DFT results

Rb2BaTa2O7 in I4/mmm / r2SCAN / enthalpy of formation: -2.97 eV/atom
rhombohedral LiCa2Pd3 in #166, (11-23) surface plane / r2SCAN / work function φ: 3.25 eV
orthorhombic Ru2Si3, S_i / r2SCAN (remark: may include the filling of a band, with the framework broken) / binding energy Eb of one inserted S atom: -3.82 eV
orthorhombic ZrSnO4 in #65 / DD-RSH-CAM with spin-orbit coupling / calculated band gap Eg: 5.15 eV
chalcopyrite LiInTe2 in I-42d / r2SCAN / mean atomic volume: 33.4 Å^3/atom
spinel CdGa2O4 in Fd-3m / HSE06 / calculated band gap Eg: 3.45 eV; vs observed: band gap = 3.5 eV (powder, diffuse reflectance)
tetragonal BiCoC3O3 in #141, scheme: MBD-FI, parts: molecules / HSE06+MBD-FI (on r²SCAN+rVV10's structures) / lattice energy in HSE06+MBD-FI: 153.0 kJ/mol
monoclinic Li2TeO3 in #15 / r²SCAN+D4 / crystal density: 3.94 g cm⁻³ / energy above the convex hull of competing phases: -32 meV per atom
CaHfSi2O7 in C2 / HSE06 / calculated band gap Eg: 6.93 eV
La10Pb3Sb3 in P-62m / r²SCAN+rVV10 / elongation ratio of the Wulff shape: 1 / equilibrium morphology flatness: 1.15 / Wulff area fraction of the main facet family: 35 % / area-weighted mean surface energy from the Wulff construction: 0.95 J m⁻² / formation energy of a 5 nm nanoparticle: -0.711 eV/atom / sphericity (Wulff construction): 0.96
monoclinic Pt2Bi3Sb in #4 / r2SCAN / mean atomic volume: 25.1 Å^3/atom
orthorhombic Pb2SiS6 in #72 / HSE06 / calculated band gap Eg: 1.66 eV
orthorhombic LiBaYTe3 in #63, (001) surface plane / r²SCAN+rVV10 / surface energy per unit area: 0.57 J m⁻²
Bi14O20(SO4) in Cm, Cu on Bi's site / the study of a defect in DD-RSH-CAM (on r²SCAN's structures) / EA − E_VBM of the defect (DD-RSH-CAM): 0.44 eV / DD-RSH-CAM energy separation between the deepest defect level and the nearer of the VBM and CBM: 0.44 eV
cubic Mg24Zn7TiTe32 in #215 / r²SCAN+rVV10 / K0: 41 GPa
CaSiF6 in Fm-3m / r2SCAN / enthalpy of formation: -3.77 eV/atom; vs observed: CaSiF6 (tetragonal): formation enthalpy = -2824 kJ/mol (298.15 K)